MgZnPb2Br8 (space group C2/m) was studied in HSE06+D3(BJ), where its theoretical bandgap equals 3.42 eV. TaNbPt2Pd8 (space group C2/m) was studied in SG4, where its theoretical bandgap equals 0.00 eV. Within HSE12s, ScZrV2As2 (space group I4mm) is found to have a theoretical bandgap of 0.00 eV. K3MgCoBiO6 (space group C2) was studied in HSEsol, where its theoretical bandgap equals 2.30 eV. YHf2N3 (space group P-3m1) was studied in HSE03+SOC, where its theoretical bandgap equals 0.00 eV. LaPtNiSn (space group R3m) was studied in HISS+SOC, where its theoretical bandgap equals 0.00 eV. Within rMS-RPBEl, InAlSe3 (space group Cc) is found to have a theoretical bandgap of 1.52 eV. tetragonal YNbO4 (space group I4_1/a) (uniaxial strain ∥ [001]: -0.75%) was studied in BLYP, where its theoretical bandgap equals 3.79 eV. As measured, unstrained YNbO4 (C2/c) has an optical gap of 4.3 eV (luminescence excitation spectrum). Within HISS+SOC, AgCuSc2Se4 (space group I-42m) (uniaxial strain ∥ [001]: -0.75%) is found to have a theoretical bandgap of 2.66 eV. wolframite InTaO4 (space group P2/c) was studied in DD-r²SCANH, where its theoretical bandgap equals 6.21 eV. Within DD-PBE0, InAlN2 (space group R-3m) (P = 7.5 GPa) is found to have a theoretical bandgap of 3.27 eV. In experiments on Al0.5In0.5N (alloy, wurtzite, P63mc), the optical gap is 2.56 eV (film, sputtered on sapphire, degenerate n-type 10^20-10^21 cm-3, Burstein-Moss shifted). W2SeS2Te (space group Cm) (-1% uniaxial strain along [001]) was studied in HSE, where its theoretical bandgap equals 0.99 eV. Sc2Ni2Ge (space group Immm) (biaxially strained by +3% in the (010) plane) was studied in HSE, where its theoretical bandgap equals 0.00 eV. Mg2SnGeP4 (space group I-4) was studied in HSE, where its theoretical bandgap equals 2.29 eV. RbNaCdSnCl6 (space group R3) was studied in DD-r²SCANH, where its theoretical bandgap equals 4.61 eV. In2S3 (space group Imm2) (uniaxial strain ∥ [100]: +1%) was studied in GGA-PBEsol, where its theoretical bandgap equals 0.71 eV. Experimentally, unstrained In2S3 (β, I41/amd) has a band gap of 2.0 eV. Within PBEsol+DMFT, NbTa7 (space group P4/mmm) is found to have a theoretical bandgap of 0.00 eV. Co2AlSi2 (space group P-3m1) (+1.5% biaxial strain in the (10-10) plane, other dimensions held) was studied in HSE12s, where its theoretical bandgap equals 0.00 eV. ZnTe was studied in DD-r²SCANH, where its theoretical bandgap equals 2.50 eV. Experimentally, it has a band gap of 2.39 eV (2 K). NaTe (space group C2/m) was studied in LC-ωPBE, where its theoretical bandgap equals 5.89 eV. Ba3MgAg2 (space group P4/mmm) was studied in AM05, where its theoretical bandgap equals 0.00 eV. delafossite AgAlO2 (space group R-3m) (biaxially strained by -0.75% in the (10-10) plane) was studied in GW (G₀W₀@HSE06), where its theoretical bandgap equals 3.35 eV. In experiments on unstrained AgAlO2 (3-layer polytype, R-3m), the band gap is 3.2 eV (powder, diffuse reflectance). CsGeO6I (space group P312) (on the lattice of RbGeO6I) was studied in HSE, where its theoretical bandgap equals 4.62 eV. Mg2SiO4 (space group Cmc21) was studied in SCAN+rVV10, where its theoretical bandgap equals 5.76 eV. When Mg2SiO4 (forsterite, Pnma) is measured, the band gap is 8.7 eV (300 K, normal-incidence specular reflectance).